Simulation summary

L21 Ru2FeSi by GGA-PBE (remark: doubtful) → density of states within about 0.2 eV of the Fermi level 0.660 states/eV per atom, spin polarisation near the Fermi level 52.48 %
arsenic sulfoiodide (AsSI) in Pnma, no. 62, under biaxial strain of -2% in the (001) plane by r²SCAN+D3(BJ) → lattice constant a 8.337 Å, lattice constant b 3.782 Å, lattice constant c 10.18 Å, density 4.840 g/cm³, mean distance to the nearest neighbour 2.487 Å, shortest distance from As to its first shell of neighbours 2.270 Å
CsCuO in I4/mmm by SevenNet-l3i5 (machine-learned potential) → energy of formation -0.96 eV per atom
PbMgS2 in R3m, no. 160 by PBE0@PBE → calculated smallest direct gap 3.093 eV
chalcopyrite magnesium silicon diphosphide in I-42d, no. 122 by PW91 → shear modulus (Hill average) 33.10 GPa, Young's modulus (Hill average) 85.74 GPa, elastic constant C11 114.8 GPa, elastic constant C12 49.42 GPa, elastic constant C13 57.97 GPa
tetrabromogermane (GeBr4) in P-43m, no. 215, under biaxial strain of +3% in the (001) plane by rev-vdW-DF2 (remark: doubtful) → mean electron mass 0.54 electron masses
SnSiSe4, sheet by GGA-PBEsol → mean distance to the nearest neighbour 2.518 Å, height between the outermost atoms 3.070 Å, lattice constant a 3.617 Å, lattice constant b 6.357 Å, mean distance from the Si site to its 6 nearest neighbours 2.498 Å
ordered Sc0.4Ga0.2Al0.4N in R-3m, no. 166 by PET-MAD-S 1.6+D3(BJ) (machine-learned potential) → lowest optical phonon at the zone centre (negative if imaginary) 113.9 cm⁻¹
L12 CrPt3 by optB88-vdW (remark: without LO-TO splitting) → top optical phonon 190 cm⁻¹
Ni3Cu3Sn2 in Pm, no. 6, sheared by +3% between the [010] and [001] axes by PET-OMAD-S (machine-learned potential) → energy relative to the unstrained cell 2.039 meV/atom, shear stress 1.666 GPa
InGaO3 in R3c, +2% biaxial strain in the (10-10) plane by HSE06@PBE → calculated smallest direct gap 3.111 eV [expt.: unstrained InGaO3 (β-Ga2O3 type, C2/m): band gap 3.3 eV (approximate)]
CuPt-ordered GaP0.5As0.5, under uniaxial strain of +2% in the [11-20] direction by GGA-PBE → calculated smallest direct gap 0.571 eV [expt.: GaP0.5As0.5 (alloy, F-43m): smallest direct gap 2.04 eV (polycrystal, 1e+17 carriers per cm³, 300 K, electroreflectance)]
Pb2SnS3 in P-3m1, no. 164 by GGA-PBE → volume 26.3 Å³ per atom
fluorite titanium(IV) oxide in Fm-3m, no. 225 by GGA-PBE (remark: doubtful: it includes the strain energy of another functional's geometry) → energy relative to the C2/m structure 303.7 meV/atom
L12 MnPt3 in Pm-3m, no. 221 by GGA-PBE (remark: doubtful) → elastic Debye temperature 304.8 K
HfTaN2 in P-6m2 by GGA-PBEsol → energy of formation -1.59 eV per atom
GeBi4Te7 in P-3m1, no. 164 by HSE06@PBE → calculated band gap 0.68 eV [expt.: band gap 0.21 eV (powder, temperature dependence of resistivity in the intrinsic region)]
ZrS2 in Fm-3m by MACE-MPA-0 (machine-learned potential) → lowest optical phonon at the zone centre (negative if imaginary) 167.7 cm⁻¹
orthorhombic BaI2 in Pnma by HSE06@PBE → calculated smallest direct gap 4.163 eV
KLaMg2O4 in P4/mmm, +3% biaxial strain in the (001) plane, other dimensions held by GGA-PBEsol → calculated smallest direct gap 1.191 eV
ordered Mg0.25Zn0.75O in P3m1, no. 156, under uniaxial strain of +1% in the [0001] direction by rigid-ion Morse (force field) → energy relative to the unstrained cell 0.325 meV/atom, uniaxial stress, positive in tension 0.915 GPa
CaV2F10 in C2 by PBE+U → largest spin moment on one atom 0.980 μB
AuBr, sheet by GGA-PBE → mean electron mass 1.75 electron masses
WMoTe4 in P-3m1, -1.5% biaxial strain in the (0001) plane by GLLB-SC → calculated smallest direct gap 1.321 eV
lithium indium ditelluride (LiInTe2) in R3m, no. 160 by GGA-PBEsol → volume 31.8 Å³ per atom
TiWCoAl3 in Amm2, no. 38 by r²SCAN → density of states within about 0.2 eV of the Fermi level 0.536 states/eV per atom, spin polarisation near the Fermi level -18.29 %, largest spin moment on one atom 1.348 μB
AlBN2 in P3m1, no. 156, under biaxial strain of -3% in the (0001) plane by WC → energy relative to the unstrained cell 29.07 meV/atom, mean in-plane stress, positive in tension -20.06 GPa
GeSi2O6 in C222, no. 21, under biaxial strain of -1.6% in the (010) plane by GGA-PBEsol → longest distance from Si to its first shell of neighbours 1.627 Å, strain normal to the (010) plane 2.007 %
boron monoarsenide (BAs), 2D sheet by PBE+D3(BJ) → ionization potential 5.01 eV
TaGaB4 in Pmmm, no. 47 by GGA-PBE → energy of formation 0.00 eV per atom
Ta4FeS8 in F-43m, no. 216 by PET-OMat-S (machine-learned potential) → volume 19.4 Å³ per atom
cubic lanthanum cobaltate by GGA-PBEsol → net moment 0.27 μB per atom [expt.: LaCoO3 (phase not stated): saturation moment per atom 0.14 μB (film, 10 K, epitaxially strained on LSAT(111))]